zeolite ABW-type LiZnAsO4·H2O: theory against experiment

Volume: calculated: r2SCANh 11.51 Å³/atom; r2SCAN meta-GGA 11.56 Å³/atom | expt.: 11.63 Å³/atom (293 K, diffraction)